According to PBE0, rhombohedral BCl2KO3Zn2 (R32) (biaxially strained by +1.5% in the (0001) plane, cell otherwise fixed) has a computed minimum vertical band gap of 6.602 eV, a strain-induced change in total energy of 3.793 meV/atom and an average in-plane stress (tensile positive) of 1.883 GPa. At the B3PW91 level, tetragonal LiNaS (P4/nmm) shows a computed minimum vertical band gap of 4.622 eV. At the r2SCAN meta-GGA level, Ca2ZnNAs (P21/m) shows a computed minimum vertical band gap of 1.402 eV. At the HSE06 hybrid DFT level, In4NP2As (Pmm2) shows a computed minimum vertical band gap of 0.284 eV. At the MN12-SX level, 2H-S2W shows a computed minimum vertical band gap of 2.384 eV. When it is measured, the smallest direct gap is 1.97 eV (roughly, as the A exciton's energy, at an unstated temperature, by spectroscopic ellipsometry, on exfoliated multilayer flakes). According to HSE06 hybrid DFT, InGa2As3 (C2/m) has a computed minimum vertical band gap of 0.842 eV. According to mBJ, tetragonal AsCuNa2S4 (I-42m) (lattice fixed to that of Na2CuSbS4) has a computed minimum vertical band gap of 1.271 eV. At the HSE06 hybrid DFT level, trigonal Ca3N2 (P-3m1) (biaxially strained by +2.4% in the (10-10) plane, cell otherwise fixed) shows a computed minimum vertical band gap of 2.549 eV, a strain-induced change in total energy of 8.955 meV/atom and an average in-plane stress (tensile positive) of 3.280 GPa. Experimentally, unstrained Ca3N2 (α, anti-bixbyite, Ia-3) has a band gap of 1.55 eV.